{"compound": "B2NP", "space_group": "Pmc21", "system": "+2.4% biaxial strain in the (001) plane", "method": "PET-OMat-S (machine-learned potential)", "atomic volume [Å^3/atom]": 9.1}
{"compound": "KNO3 (potassium nitrate)", "space_group": "R32", "method": "DFT-PBEsol", "atomic volume [Å^3/atom]": 17.1, "measured": "KNO3 (R3m): volume 15.53 Å³/atom (298 K, diffraction)"}
{"compound": "rhombohedral BTO", "space_group": "R3m", "method": "vdW-DF3-opt2", "atomic volume [Å^3/atom]": 13.0, "measured": "volume 12.84 Å³/atom (diffraction)"}
{"compound": "Ca4PdPtAu2P4", "space_group": "Imm2", "method": "DFT-r2SCAN", "atomic volume [Å^3/atom]": 20.4}
{"compound": "InAl3N2As2", "space_group": "P3m1", "system": "20 GPa", "method": "PET-MAD-S 1.6 (machine-learned potential)", "atomic volume [Å^3/atom]": 15.1}
{"compound": "CaN6", "space_group": "Fddd", "method": "B3LYP+SOC", "atomic volume [Å^3/atom]": 13.8}
{"compound": "LiO (lithium peroxide)", "space_group": "P-62m", "method": "PET-OMAD-S (machine-learned potential)", "atomic volume [Å^3/atom]": 8.1, "measured": "LiO (P63/mmc): volume 8.37 Å³/atom (diffraction)"}
{"compound": "Be3SO2", "space_group": "Cmc21", "method": "DFT-HSE06", "atomic volume [Å^3/atom]": 8.9}
{"compound": "LiAlSe2O8", "space_group": "C2/m", "method": "SevenNet-0 (machine-learned potential)", "atomic volume [Å^3/atom]": 12.5}
{"compound": "alpha-zinc pyrovanadate", "system": "+3% biaxial strain parallel to (001)", "method": "DFT-PBEsol", "atomic volume [Å^3/atom]": 13.7, "measured": "unstrained Zn2V2O7 (C2/m): volume 12.71 Å³/atom (diffraction)"}
{"compound": "Mg2ZnO3", "space_group": "Immm", "system": "2 GPa", "method": "optB88-vdW", "atomic volume [Å^3/atom]": 9.7}
{"compound": "MgZn3Se4", "space_group": "R3m", "method": "HISS+SOC", "atomic volume [Å^3/atom]": 23.5}
{"compound": "BiSbTi4O11", "space_group": "Cm", "method": "MACE-MPA-0 (machine-learned potential)", "atomic volume [Å^3/atom]": 12.7}
{"compound": "TaP (tantalum phosphide)", "space_group": "I41md", "system": "uniaxial strain ε = -3.6% along [001]", "method": "vdW-DF2", "atomic volume [Å^3/atom]": 16.7}
{"compound": "Ba2LaTaO6", "space_group": "R-3", "system": "uniaxial strain ε = +2.4% along [1-100]", "method": "DFT-r2SCAN", "atomic volume [Å^3/atom]": 16.3}
{"compound": "ZrIr2Ga", "space_group": "I4/mmm", "method": "DFT-HSE06", "atomic volume [Å^3/atom]": 15.7}
{"compound": "MgZr2Ga", "space_group": "P4/mmm", "method": "SG4", "atomic volume [Å^3/atom]": 19.5}
{"compound": "CsBaBr3", "space_group": "R-3c", "method": "DFT-HSE06", "atomic volume [Å^3/atom]": 47.3}
{"compound": "BaLaPd2Ga2", "space_group": "P-3m1", "method": "DFT-HSE06", "atomic volume [Å^3/atom]": 25.1}
{"compound": "ZrTi5O3", "space_group": "P31m", "method": "DFT-PBEsol", "atomic volume [Å^3/atom]": 12.6}
{"compound": "Cd2ScPd2", "space_group": "C2/m", "method": "DFT (LDA)", "atomic volume [Å^3/atom]": 16.8}
{"compound": "K3OI", "space_group": "P4/mmm", "method": "DFT-PBEsol", "atomic volume [Å^3/atom]": 29.2, "measured": "K3OI (Pm-3m): volume 29.49 Å³/atom (diffraction)"}
{"compound": "MgY2Ag", "space_group": "Fm-3m", "method": "r²SCAN+SOC", "atomic volume [Å^3/atom]": 25.6}
{"compound": "PtS2Cl2", "space_group": "C2/m", "method": "HSE06+D3", "atomic volume [Å^3/atom]": 21.1}
{"compound": "PbNb2O6 (lead metaniobate)", "space_group": "C2/m", "system": "-3% biaxial strain parallel to (001)", "method": "DFT-HSE06", "atomic volume [Å^3/atom]": 14.4, "measured": "unstrained PbNb2O6 (R3m): volume 13.62 Å³/atom (diffraction)"}
{"compound": "PtAu5", "space_group": "Cmmm", "method": "SevenNet-l3i5 (machine-learned potential)", "atomic volume [Å^3/atom]": 17.6}
{"compound": "Mg4SiGe", "space_group": "R-3m", "method": "PET-OMAD-S (machine-learned potential)", "atomic volume [Å^3/atom]": 21.2}
{"compound": "RbAgCaH4", "space_group": "I4mm", "method": "rev-vdW-DF2", "atomic volume [Å^3/atom]": 18.5}
{"compound": "ordered Sn0.75Si0.25O2", "space_group": "Cmmm", "method": "rigid-ion Morse (force field)", "atomic volume [Å^3/atom]": 11.0}
{"compound": "MnFe2Ga", "space_group": "Fm-3m", "method": "DFT-PBEsol", "remark": "not the ground state", "atomic volume [Å^3/atom]": 11.0}
{"compound": "Ta2CrRuN2", "space_group": "P4mm", "method": "DFT-PBEsol", "atomic volume [Å^3/atom]": 11.3}
{"compound": "Ta2Zr4C3", "space_group": "P3m1", "method": "SevenNet-0 (machine-learned potential)", "atomic volume [Å^3/atom]": 16.1}